Calculated properties

orthorhombic CaCl2 (Pnnm) was studied in DFT-PBEsol, where its bulk modulus K equals 22 GPa. Within PBE+D3(BJ), trigonal ordered In0.5Al0.5N (P3m1) (+3% strain along [0001], no Poisson relaxation) is found to have a calculated smallest direct gap of 0.406 eV. When In0.5Al0.5N (alloy, wurtzite, P63mc) is measured, the optical gap is 2.56 eV (film, sputtered on sapphire, degenerate n-type 10^20-10^21 cm-3, Burstein-Moss shifted). Within HSE06@PBE, BaSrHf2O6 (P4/mmm) (+3% biaxial strain in the (001) plane) is found to have a calculated energy band gap of 5.21 eV. Cu2O (Pn-3m) (+1.2% biaxial strain in the (001) plane) was studied in DFT-PBEsol, where its lowest zone-center optical phonon frequency (negative if imaginary) equals 63.49 cm-1. Within SevenNet-0 (machine-learned potential), NbMoRh6 (P-6m2) is found to have a bulk modulus K of 244 GPa. cubic Ba2ZrSnO6 (Fm-3m) was studied in DFT-r2SCAN, where its E_form equals -3.10 eV per atom. tetragonal LaSi2NbO8 (I-4m2) was studied in DFT-PBE, where its cell parameter a equals 6.946 Å, its lattice parameter c equals 6.031 Å, its theoretical density equals 4.748 g/cm3, its average nearest-neighbour interatomic distance equals 1.756 Å, its shortest La–neighbor distance in the first coordination shell equals 2.345 Å and its distance from lanthanum to the furthest atom in its first coordination sphere equals 2.469 Å. Within DFT-PBE, L10 NiPt (P4/mmm) is found to have a V/N of 13.4 Å^3/atom. CsCl-type CoAl was studied in EAM (force field), where its v_L (polycrystal) equals 5.612 km s⁻¹, its transverse acoustic velocity v_T in polycrystalline form equals 2.357 km s⁻¹ and its Θ_D (elastic) equals 336.8 K. Experimentally, CoAl (Pm-3m) has a Debye temperature of 630 K (calorimetric, adiabatic low-temperature calorimetry). cubic GeTe was studied in SCAN (remark: doubtful: the gap is so narrow that the bands may be crossed or inverted), where its calculated smallest direct gap equals 0.088 eV. Fe2PtPd (Pmmm) was studied in DFT-PBE, where its V/N equals 13.9 Å^3/atom. orthorhombic BiSb3Se2Te4 (Imm2) (at p = 0.5 GPa) was studied in DFT-PBEsol, where its V/N equals 29.0 Å^3/atom. B6N5P (R32) was studied in DFT-PBE, where its calculated energy band gap equals 1.86 eV. tetragonal PbHfO2S (P4/mmm) was studied in DFT-PBE (remark: doubtful), where its hole effective mass m_h* harmonically averaged over directions equals 0.287 m_0. Within DFT-r2SCAN, monoclinic AuInSn3 (Cc) (-0.5% uniaxial strain parallel to [001]) is found to have a distance from tin to the furthest atom in its first coordination sphere of 3.063 Å and a mean transverse normal strain of 0.201 %. Within DFT (LDA), orthorhombic MnNi (Amm2) (+1% uniaxial strain parallel to [010]) (remark: doubtful: the average over energy may be far from the value at the Fermi level itself, and can even change the other way) is found to have a density of states within about 0.4 eV of the Fermi energy of 1.180 states/eV per atom.